At the r²SCAN level, orthorhombic SnCdTi6 (Pmm2, orthorhombic) shows a heat of formation of -0.16 eV/atom. According to r²SCAN, CaAg6Sb2 (P4/mmm) has a density of states N(E) averaged over approximately EF ± 0.2 eV of 0.312 states/eV per atom, a second-order elastic constant C12 of 40.15 GPa and a second-order elastic constant C13 of 60.59 GPa. At the PET-OMat-S (machine-learned potential) level, tetragonal Pt2YGe2 (P4/nmm, tetragonal) (remark: without LO-TO splitting) shows a highest optical phonon frequency at Γ of 255 cm⁻¹. At the HSE06+D3(BJ) level, triclinic CH2N4 (P1, triclinic) shows a calculated Eg (direct) of 7.125 eV. At the SevenNet-0 (machine-learned potential) level, triclinic BaSbH (P1, triclinic) ((010) biaxial strain, ε = -1.5%) shows a total energy per atom referenced to zero strain of 1.596 meV atom⁻¹ and a mean in-plane normal stress in the tension-positive convention of -0.561 GPa. At the r2SCAN+rVV10 level, orthorhombic ReVMo2S8 (Imm2, orthorhombic) ((010) biaxial strain, ε = +2.4%) (remark: doubtful: the gap is so narrow that the bands may be inverted) shows an effective mass of electrons of 0.76 m_e. According to HISS, cubic Ir3U (Pm-3m, cubic) has a density of states N(E) averaged over approximately EF ± 0.2 eV of 0.674 states/eV per atom and an average electron speed at the Fermi level of 3.739 10⁵ m/s. At the HSE06+D3 level, monoclinic CrO2Cl2 (P21, monoclinic) (under an applied pressure of 0.5 GPa) shows a longest O–X distance (X = first-shell neighbor) of 1.551 Å and a (V − V0)/V0 of -6.381 %. According to SevenNet-l3i5 (machine-learned potential), CaAgF4 (I4/mcm) has a bulk modulus of 68 GPa. According to GGA-PBEsol, SnSeO5 (C2/c) (at 3 GPa) has a strong optical absorption onset E_onset at 10 μm⁻¹ of 3.427 eV, an optical reflectivity at a wavelength of 589 nm of 13.49 %, a real part of the complex refractive index at 589 nm of 2.161, an extinction coefficient k at 589 nm of 0.003, a real part of the complex refractive index at 193 nm of 1.978 and an extinction coefficient k at 193 nm of 0.660. According to LDA, orthorhombic plumbous chloride (under +2.25% shear between [010] and [100]) has a hole effective mass mh* harmonically averaged over directions of 2.037 m_e. At the GGA-PBEsol level, triclinic MoPtO4 (P-1, triclinic) shows a density of states N(E) averaged over approximately EF ± 0.4 eV of 0.352 states/eV per atom and an energy per atom referenced to the P2/c atomic arrangement of 19.85 meV atom⁻¹. At the GGA-PBEsol level, orthorhombic Al3Co3TiTa (Pmm2, orthorhombic) shows a lowest zone-center optical phonon frequency (negative if imaginary) of 46.13 cm⁻¹. According to HSE, cubic Li7Co (Fm-3m, cubic) (remark: not the ground state) has a calculated electronic band gap of 0.00 eV. At the vdW-DF level, CaTiSeO6 (P312) shows a calculated electronic band gap of 1.95 eV. At the N12 level, TaMo2S3Se3 (Cm) (remark: doubtful: it includes the strain energy of another functional's geometry) shows a heat of formation of -0.82 eV/atom. According to BEEF-vdW, NbCoNO (P4/nmm) has a density of states N(E) averaged over approximately EF ± 0.2 eV of 0.453 states/eV per atom. When As2SSe2 (amorphous) at ambient pressure is measured, the refractive index is 2.7 (at 1550 nm). At the rMS-RPBEl level, monoclinic As2SSe2 (C2/m, monoclinic) (under an applied pressure of 1 GPa) shows an optical reflectivity at a wavelength of 589 nm of 49.26 %, a real part of the complex refractive index at 589 nm of 4.839, an extinction coefficient k at 589 nm of 2.015, a real part of the complex refractive index at 193 nm of 1.150 and an extinction coefficient k at 193 nm of 2.087. According to MACE-MPA-0 (machine-learned potential), tetragonal Al4Cu3Pt (P4/mmm, tetragonal) has a lowest zone-center optical phonon frequency (negative if imaginary) of 70.30 cm⁻¹. At the HSE level, monoclinic AlLiSiGeO6 (P2, monoclinic) shows an effective mass of electrons of 0.51 m_e. At the r2SCAN+D3(BJ) level, monoclinic C26H12Cl4GaSe14 (P21/m, monoclinic) shows a heat of formation of 0.09 eV/atom. According to HSEsol, monoclinic AlYSc2N4 (Cm, monoclinic) (cell parameters taken from Sc2InAlN4) has a calculated Eg (direct) of 2.252 eV. Experimentally, Mn2P (P-62m) has a volume of 12.26 Å³/atom (diffraction). According to GGA-PBEsol, tetragonal dimanganese phosphide (Mn2P) (I4/mcm, tetragonal) has a cell volume per atom of 10.6 Å^3/atom. At the LAK level, tetragonal Al2Mo3 (P4/mbm, tetragonal) shows an optical reflectivity at a wavelength of 589 nm of 44.67 %, a real part of the complex refractive index at 589 nm of 3.503, an extinction coefficient k at 589 nm of 2.246, a real part of the complex refractive index at 193 nm of 1.395 and an extinction coefficient k at 193 nm of 1.781.